Within DFT (r2SCAN), CdMg$_{3}$ZnS$_{2}$Te$_{3}$ in Cm, monoclinic is found to have a cell volume per atom of 28.4 Å³ per atom.
When ZrSSe (P-3m1) is measured, the band gap is 1.46 eV (single crystal, n-type, approximate). Within DFT-LDA, ZrSSe in Pmn2$_{1}$, orthorhombic is found to have a calculated energy band gap of 0.50 eV.
Cd$_{2}$Si$_{2}$PSbAs$_{2}$ in C2, monoclinic (+1% uniaxial deformation along [010]) was studied in mBEEF, where its calculated energy band gap equals 1.07 eV.
Fe$_{5}$Ni in P4/mmm, tetragonal was studied in DFT (PBEsol) (remark: not the ground state), where its elastic constant C$_{44}$ equals 75.36 GPa and its max. atomic spin moment m$_{s}$ equals 2.357 μB.
Within MACE-MPA-0+D3(BJ) (machine-learned potential), Li$_{3}$H$_{3}$I$_{2}$ClBr$_{3}$ in Cm, monoclinic is found to have a cell volume per atom of 24.7 Å³ per atom.
NaAgS in P-6m2 was studied in MACE-MPA-0 (machine-learned potential), where its formation energy per atom equals -0.55 eV per atom.
Within MS-PBEl, Rh$_{3}$Zn$_{2}$In in P4/mmm, tetragonal is found to have a density of states N(E) averaged over approximately E$_{F}$ ± 0.2 eV of 0.367 states/eV per atom.
CuAl in P6/mmm was studied in EAM (force field), where its lowest zone-center optical phonon frequency (negative if imaginary) equals -144.7 cm^-1.
Within DFT (r2SCAN), Ca$_{2}$Sn$_{3}$O$_{8}$ in C2/m, monoclinic is found to have an a of 11.36 angstrom, a unit-cell edge length b of 6.349 angstrom, a c-axis length of 5.335 angstrom, a density ρ of 5.202 g cm⁻³, a mean nearest-neighbor separation of 2.098 angstrom and a conventional-cell β of 110.6 °.
Measurements on Ca2CdTeO6 (P21/c) find a band gap of 3.9 eV (powder, diffuse reflectance). Ca$_{2}$CdTeO$_{6}$ in R3, rhombohedral was studied in B3LYP, where its calculated energy band gap equals 4.01 eV.
Within DFT (PBEsol), KNa3O2 in P-4m2 is found to have a formation energy per atom of -1.15 eV per atom.
When MnGa2Se4 (I-4) is measured, the ordered moment is 4.8 μB (for Mn, neutron powder diffraction at 4.2 and 3 K). MnGa2Se4 in I-4 was studied in r2SCANh, where its max. atomic spin moment m$_{s}$ equals 4.437 μB.